DFT results

Crystal & Space group & Case & measured & Method & Remark & Result \\
\hline
cubic KNbO3 & - & - & - & PBE & - & calculated band-gap energy 1.52 eV \\
trigonal ordered W0.5Mo0.5S0.25Se1.75 & P3m1 & - & - & r²SCAN+D3(BJ) & - & average volume per atom 20.2 Å3/atom \\
triclinic Cd2B2O5 & P-1 & - & volume 11.68 Å³/atom (293 K, diffraction) & MACE-MPA-0 (machine-learned potential) & - & average volume per atom 12.3 Å3/atom \\
monoclinic ordered GaP0.25As0.25Sb0.5 & Pm & +1.2% uniaxial strain along [100] & - & PBE+D3 & - & energy difference ΔE with respect to the unstrained lattice 0.765 meV per atom; applied uniaxial stress (σ > 0 for tension) 0.805 GPa \\
rhombohedral ScBi2FeO6 & R3 & -1.2% biaxial strain in the (0001) plane & - & PBEsol & - & net magnetization 0.50 μB/atom \\
KBiZr2O6 & I-42m & - & - & r²SCAN+rVV10 & doubtful & m_h* (harmonic average over directions) 2.560 m_0 \\
cubic ordered Al0.25In0.75P & P-43m & +2% uniaxial strain along [110], other dimensions held & - & optB88-vdW & - & conduction-band effective mass 0.09 m_0 \\
Ga3Al2N3As2 & R3m & - & - & r2SCAN & - & electronic DOS in a window of about ±0.2 eV centered on the Fermi energy 0.154 states/eV per atom \\
monoclinic Ta2AlCN2 & Pm & - & - & MACE-MPA-0 (machine-learned potential) & without LO-TO splitting & ω_max(Γ) 537 1/cm \\
tetragonal ordered Ge0.75Si0.25 & P-4m2 & - & - & PBEsol & - & elastic constant C33 126.7 GPa; elastic constant C44 65.25 GPa; VRH Poisson's ratio 0.212; hardness (Vickers, empirical estimate) 8.049 GPa; longitudinal sound velocity v_l (polycrystalline) 5.604 km s⁻¹; polycrystalline shear wave velocity 3.388 km s⁻¹ \\
rock-salt NaCl & - & - & volume 22.42 Å³/atom (295 K, diffraction) & PBE+D2 & - & average volume per atom 22.6 Å3/atom \\
Ti3WO8 & P1 & - & - & PBE & - & average volume per atom 10.1 Å3/atom \\
monoclinic CrOCl & P2/c & - & - & rev-vdW-DF2 & doubtful & conduction-band effective mass 2.49 m_0 \\
rock-salt VC & Fm-3m & - & volume 9.14 Å³/atom (diffraction) & optB86b-vdW & - & average volume per atom 8.9 Å3/atom \\
orthorhombic ordered Ba0.5Ca0.5ZrO3 & Pmm2 & - & - & SevenNet-l3i5 (machine-learned potential) & - & bulk modulus K 125 GPa \\
tetragonal ordered Mg0.5Cd0.5S & I-42d & - & - & LDA & - & elastic constant C33 84.95 GPa; elastic constant C44 27.41 GPa \\